Simulation summary

Compound & Space group & System & Theory & Remark & Calculated band gap [eV] & measured \\
\hline
UPt$_{2}$In & I4/mmm, No. 139 & - & HSE & - & 0.0 & - \\
CrCo & P4/mmm, No. 123 & - & r²SCAN & - & 0.0 & - \\
Ti$_{4}$GaC$_{2}$Se & P$\bar{6}$m2, No. 187 & - & HSE & - & 0.0 & - \\
Pd4Co5 & I4/mmm & spins ferromagnetic & r²SCAN & - & 0.0 & - \\
Cu$_{2}$CdSnSe$_{3}$Te & Cm, No. 8 & - & HSE & - & 0.6 & - \\
Sn$_{3}$Bi$_{4}$ & P$\bar{4}$3m, No. 215 & at 2 GPa & GGA-PBEsol & - & 0.0 & - \\
BiPb$_{2}$TaO$_{6}$ & I4/m, No. 87 & - & HSE & - & 2.3 & - \\
YbNi$_{2}$Ge$_{2}$ & I4/mmm, No. 139 & +3% uniaxial strain along [001], other dimensions held & r²SCAN & 4f levels left out & 0.0 & unstrained YbNi2Ge2 (I4/mmm): band gap = 0 eV (a metal, no gap) \\
C$_{6}$H$_{2}$B$_{2}$Cl$_{2}$Se$_{4}$ & P$\bar{1}$, No. 2 & -3% biaxial strain in the (001) plane, other dimensions held & r2SCAN+D3(BJ) & - & 3.1 & - \\
Ta$_{2}$Co$_{2}$SiGe & Pm, No. 6 & on the lattice of Ta2Pt2SiGe & HISS & - & 0.0 & - \\
OF2 & Pnma & at 6 GPa & HSEsol & - & 4.8 & - \\
HgZnSeTe & Pmm2 & - & HSE & - & 0.7 & - \\
Fe$_{5}$CoPd$_{2}$Ni$_{2}$ & P4/mmm, No. 123 & - & HSE & doubtful: it relaxed to a cell whose proportions differ from the given one's by over 8% & 0.0 & - \\
21H-SiC & P3m1, No. 156 & +1% biaxial strain in the (0001) plane & DD-r2SCANH & - & 2.8 & unstrained SiC (phase not stated): band gap = 2.9 eV \\
Hg$_{3}$Sn$_{3}$Se$_{4}$Te$_{2}$ & C2/m, No. 12 & - & HSE03 & - & 0.0 & - \\
SrSnO$_{3}$ & Imma, No. 74 & at 2.5 GPa & TASK & - & 3.5 & SrSnO3 (orthorhombic perovskite, Pnma) at ambient pressure: band gap = 4.27 eV (indirect) \\
K3Tl2Br5 & I4/mmm & - & evGW@r2SCAN & - & 4.9 & - \\
In2Cu2Sn3 & I4/mmm & on the lattice of In2Au2Sn3 & GGA-PBEsol & - & 0.0 & - \\
Ruddlesden-Popper Ba$_{2}$SnO$_{4}$ & - & +1.5% shear strain between [110] and [001] & HSE & - & 4.4 & - \\
Pb$_{3}$Te$_{2}$Br$_{2}$ & C2/m, No. 12 & - & rVV10 & - & 1.0 & - \\
SnPt2S2Se4 & P3m1 & -2.4% uniaxial strain along [1-100] & TASK & - & 0.0 & - \\
Sc$_{2}$PtCoGa$_{4}$ & Amm2, No. 38 & - & SG4 & - & 0.0 & - \\
TiZrS$_{2}$Se$_{2}$ & P$\bar{3}$m1, No. 164 & - & vdW-DF-cx & - & 0.0 & - \\
Cu2HPO4 & P1 & - & HSE & - & 3.2 & - \\
Mg$_{2}$SiO$_{4}$ & P$\bar{3}$m1, No. 164 & -2.25% uniaxial strain along [1-100] & r²SCAN & - & 5.7 & unstrained Mg2SiO4 (forsterite, Pnma): band gap = 8.7 eV (300 K, normal-incidence specular reflectance) \\
Ru$_{2}$PdNiSiGe$_{3}$ & Cm, No. 8 & - & GGA-PBEsol & - & 0.0 & - \\
orthorhombic intermetallic Mo3RuIrPt & Amm2, no. 38 & - & GGA-PBEsol & - & 0.0 & - \\
Li2NiIn & F-43m & - & WC & - & 0.0 & - \\
Ge$_{3}$SeTe$_{2}$ & Pmmn, No. 59 & -1% biaxial strain in the (100) plane & GGA-PBEsol & - & 0.0 & - \\
MgZn5S6 & C222 & - & HSE & - & 3.5 & - \\
Tl$_{2}$Cu$_{2}$ZrSe$_{4}$ & C2/m, No. 12 & -0.5% biaxial strain in the (001) plane & GGA-PBEsol & - & 0.0 & - \\
2H-AlN & - & +1.12% shear strain between [11-20] and [1-100] & HISS & - & 6.8 & unstrained AlN (2H, P63mc): band gap = 6.2 eV (direct) \\